When CaCoAlSi2 (space group I-4m2, no. 119) is calculated with HSE06, the near-Fermi-level density of states (DOS, window half-width ≈ 0.2 eV) is 0.334 states/eV per atom, the GH is 66.33 GPa, the Young's modulus (Voigt–Reuss–Hill average) is 164.8 GPa, the elastic stiffness c11 is 176.2 GPa, the elastic stiffness c12 is 59.31 GPa and the elastic stiffness c13 is 66.44 GPa.

We ran vdW-DF3-opt2 on GaAl2PAs2 (space group Immm, no. 71) and found that its near-Fermi-level density of states (DOS, window half-width ≈ 0.2 eV) is 0.422 states/eV per atom.

When TiRuAl2 (space group Fm-3m, no. 225) is calculated with r2SCAN, the near-Fermi-level density of states (DOS, window half-width ≈ 0.2 eV) is 0.991 states/eV per atom, the avg. Fermi velocity vF is 2.598 10⁵ m/s, the spin polarization near the Fermi level is 76.56 % and the largest atomic spin magnetic moment is 0.552 μB.

When HfTaNbC2 (space group Imm2, no. 44) (+1% biaxial strain in the (001) plane) is calculated with optB88-vdW, the near-Fermi-level density of states (DOS, window half-width ≈ 0.2 eV) is 0.327 states/eV per atom.

We ran AM05 on quaternary Heusler MnCoNiSn (space group F-43m) (+1% biaxial strain in the (001) plane) and found that its near-Fermi-level density of states (DOS, window half-width ≈ 0.2 eV) is 0.849 states/eV per atom, its avg. Fermi velocity vF is 3.324 10⁵ m/s, its spin polarization near the Fermi level is -42.91 %, its largest atomic spin magnetic moment is 3.320 μB, its E_strain is 0.119 meV atom⁻¹ and its half-trace of the in-plane stress tensor (compression negative) is 0.409 GPa.

When LaPt3Al2 (space group P6/mmm, no. 191) (+6.75% shear strain between [0001] and [11-20]) is calculated with LDA, the near-Fermi-level density of states (DOS, window half-width ≈ 0.2 eV) is 0.332 states/eV per atom, the E_strain is 18.01 meV atom⁻¹ and the shear stress σs is 4.827 GPa.

When bct indium is calculated with SCAN, the near-Fermi-level density of states (DOS, window half-width ≈ 0.2 eV) is 0.417 states/eV per atom and the avg. Fermi velocity vF is 16.14 10⁵ m/s.

We ran BEEF-vdW on YSc5Al4 (space group P4/mmm, no. 123) (remark: doubtful: the average over energy may be far from the value at the Fermi level itself, and can even change the other way) and found that its near-Fermi-level density of states (DOS, window half-width ≈ 0.2 eV) is 0.733 states/eV per atom.

When hexagonal Mn3Ge (-2.25% uniaxial strain along [0001], other dimensions held) is calculated with OFR2, the near-Fermi-level density of states (DOS, window half-width ≈ 0.2 eV) is 0.651 states/eV per atom, the spin polarization near the Fermi level is -25.04 % and the largest atomic spin magnetic moment is 3.141 μB. When unstrained Mn3Ge (hexagonal, breathing kagome, P63/mmc) is measured, the ordered moment is 2.2 μB (for Mn, 10 K, polarized neutron diffraction).

When Sr2CuZn (space group R3m, no. 160) (on the lattice of Ba2CuZn) is calculated with optPBE-vdW, the near-Fermi-level density of states (DOS, window half-width ≈ 0.2 eV) is 0.693 states/eV per atom and the avg. Fermi velocity vF is 5.036 10⁵ m/s.

When Au3AgCu2 (space group P4/mmm, no. 123) (on the lattice of Pd3AgCu2) is calculated with WC, the near-Fermi-level density of states (DOS, window half-width ≈ 0.2 eV) is 0.262 states/eV per atom.

We ran PBEsol on Er2SbO2 (space group I4/mmm, no. 139) (on the lattice of La2SbO2) and found that its near-Fermi-level density of states (DOS, window half-width ≈ 0.2 eV) is 2.654 states/eV per atom, its spin polarization near the Fermi level is -92.06 % and its largest atomic spin magnetic moment is 2.695 μB.

We ran LDA on Sc2SnTe (space group R3m, no. 160) and found that its near-Fermi-level density of states (DOS, window half-width ≈ 0.2 eV) is 0.633 states/eV per atom and its avg. Fermi velocity vF is 2.936 10⁵ m/s.

We ran LDA (VWN) on Cu6AlGe (space group P-6m2) and found that its near-Fermi-level density of states (DOS, window half-width ≈ 0.2 eV) is 0.323 states/eV per atom.

When Mn5Co (space group P-62m) is calculated with LDA, the near-Fermi-level density of states (DOS, window half-width ≈ 0.2 eV) is 1.211 states/eV per atom.

When ZrTi2PtO (space group I4/mcm, no. 140) is calculated with WC, the near-Fermi-level density of states (DOS, window half-width ≈ 0.2 eV) is 0.773 states/eV per atom.